DFT results

Cd₂SnSiO₆ (No. 146) by PBEsol => electron effective mass m* 0.21 m0
zirconium nitride ZrN (No. 194) by LDA => volume per atom 11.5 Å3/atom; vs measured: ZrN (Fm-3m): volume = 11.99 Å³/atom (diffraction)
intermetallic AuIn₂ (No. 164) by rSCAN => N(EF) 0.364 states/eV per atom
HfSiO₄ (No. 36) by PBE (remark: doubtful: it includes the strain energy of another functional's geometry) => formation enthalpy -3.15 eV per atom; vs measured: HfSiO4 (hafnon (zircon structure), I41/amd): formation enthalpy = -2050.6 kJ/mol, or -3.5422 eV/atom (298 K, drop solution calorimetry)
iridium platinum palladium silicide Ir₂PtPdSi₄ (No. 6), -0.8% biaxial strain in the (001) plane by r2SCAN => volume per atom 14.5 Å3/atom
tantalum nitride Ta₅N₆ (No. 193) by WC (remark: doubtful) => DOS near EF (about ±0.4 eV) 0.280 states/eV per atom
HfFeSe (F-43m), +2.4% uniaxial strain along [111], other dimensions held by PBEsol => N(EF) 0.128 states/eV per atom, strain energy 6.589 meV/atom, uniaxial stress (tension positive) 5.579 GPa
intermetallic Fe₂Co₃Ni₃ (No. 69), -1.5% uniaxial strain along [010] by PBEsol => a-axis lattice constant 6.982 Å, lattice constant b 6.870 Å, cell parameter along the c axis 7.039 Å, ρ_calc 9.140 g/cm³, average nearest-neighbor distance ⟨dNN⟩ 2.449 Å, shortest bond length from Fe to its first coordination sphere 2.449 Å
In₄Ga₂Sb₃As₃ (No. 115), +3% uniaxial strain along [110], other dimensions held by PBE => strain energy 5.234 meV/atom, uniaxial stress (tension positive) 1.871 GPa
LaScY2O6 (R3) by HSE06 => theoretical VBM–CBM gap 5.77 eV
WNi (P4/mmm), -1.6% biaxial strain in the (001) plane by CHGNet 0.3.0 (machine-learned potential) (remark: without LO-TO splitting) => top zone-centre optical mode 171 cm^-1
ZrGeO4 (I-4m2) by PBE (remark: doubtful) => directionally averaged hole effective mass (harmonic mean) 6.454 m0
monoclinic InSe (C2/m) by PET-MAD-S 1.6+D3(BJ) (machine-learned potential) => bulk modulus K 29 GPa; vs measured: bulk modulus = 44 GPa (equation-of-state fit)
lead zirconium titanium oxide Pb₂ZrTiO₆ (No. 123) by PBEsol => ρ_calc 8.231 g/cm³, average nearest-neighbor distance ⟨dNN⟩ 2.148 Å, a-axis lattice constant 5.682 Å, cell parameter along the c axis 4.059 Å, average distance from the Pb site to its 12 nearest neighbors 2.851 Å
lanthanum tantalum oxide LaTaO₄ (No. 115) by PBEsol => theoretical smallest direct gap 2.582 eV
HfZrSn2Se8, sheet, +1.5% biaxial strain in its plane by rSCAN => work function 6.17 eV
ordered Cd₀.₇₅Hg₀.₂₅S (No. 156), -1% uniaxial strain along [11-20] by PBE0@PBE => theoretical smallest direct gap 2.153 eV
cesium chromium chloride Cs₂CrCl₄ (No. 139) by PBE => net magnetic moment μ 0.57 μB/atom
tungsten vanadium molybdenum oxide WVMo₂O₈ (No. 47) by PBEsol (remark: doubtful) => largest on-site spin moment 0.007 μ_B
GeBi₂I₂ (No. 166), +1.2% biaxial strain in the (0001) plane by PBE+D3(BJ) => strain energy 1.858 meV/atom, average of the two in-plane principal stresses (tension taken as positive) 0.781 GPa
tolbachite (CuCl₂) (No. 12) by PBE+D4 => largest on-site spin moment 0.488 μ_B, total energy with respect to the R3̄m structure -51.51 meV/atom; vs measured: ordered moment = 0.5 μB (for Cu, at 2 K, by neutron diffraction, on a powder)
tin cadmium oxide SnCdO₂ (No. 99), at 3 GPa by rev-vdW-DF2 => volume per atom 17.6 Å3/atom
Hf3W3Zr2C4 (P3m1) by PBE (remark: doubtful: it includes the strain energy of another functional's geometry) => formation enthalpy -0.24 eV per atom
NbNO (No. 109), -1.5% biaxial strain in the (001) plane by PBEsol => a-axis lattice constant 3.845 Å, cell parameter along the c axis 10.42 Å, ρ_calc 5.302 g/cm³, average nearest-neighbor distance ⟨dNN⟩ 1.936 Å, shortest bond length from Nb to its first coordination sphere 1.936 Å, d_max from Nb to its first coordination shell 2.035 Å